PdCuBa2O4 (P2_1/m, no. 11) / DFT (r2SCAN) / ρ: 6.24 g/cm³ / ΔE vs. competing phases: 30 meV per atom / cohesive energy (E_coh): 4.74 eV atom⁻¹
AuKBr3 (C2/m, no. 12) / r²SCAN+rVV10 / ρ: 5.04 g/cm³ / ΔE vs. competing phases: 10 meV per atom / cohesive energy (E_coh): 2.76 eV atom⁻¹
I (P3_121, no. 152) / DFT (PBE) / atomic volume: 47.9 A^3/atom [experiment: I (Cmce): volume 41.15 Å³/atom (100 K, diffraction)]
OsNi2Re2W (P2_1/m, no. 11) / DFT (r2SCAN) / formation energy per atom: 0.00 eV atom⁻¹
SnNi16Co6Y6 (Fm-3m, no. 225) / DFT (r2SCAN) / formation energy per atom: -0.27 eV atom⁻¹
BeLiN (P2_1/c, no. 14) / DFT (r2SCAN) / calculated energy band gap: 2.60 eV
Li2GeWO6 (R3, no. 146) / DFT (r2SCAN) / modulus of rigidity: 47 GPa / Young's modulus E: 122 GPa
Cd2MnUO6 (R3) / r²SCAN+U / calculated energy band gap: 1.07 eV
HgBF4 (P-6m2, no. 187) / DFT (r2SCAN) / net spin moment: 0.00 μ_B/atom
GdLaAsTe (P2_1/m, no. 11) / DFT (PBE) / atomic volume: 29.9 A^3/atom
Fe3MnN (P4/mmm, no. 123) / DFT (r2SCAN) / formation energy per atom: -0.18 eV atom⁻¹
BeB3O5F (P1, no. 1) / DFT (PBE) / atomic volume: 8.2 A^3/atom
InCa3GeI5 (P3m1, no. 156), start: r²SCAN / GW (G0W0@r²SCAN) / calculated energy band gap: 1.43 eV
Rb2SeF6 (Fm-3m, no. 225) / hybrid DFT (HSE06) / calculated energy band gap: 5.65 eV
inverse trirutile Cr2WO6 (P42/mnm) / r²SCAN+U+rVV10 / atomic volume: 10.3 A^3/atom [experiment: volume 10.28 Å³/atom (diffraction)]
Cd3AsI3 (Cm, no. 8), permittivity: PBEsol / an optimally tuned hybrid with spin-orbit coupling and PBEsol's permittivity / calculated energy band gap: 2.45 eV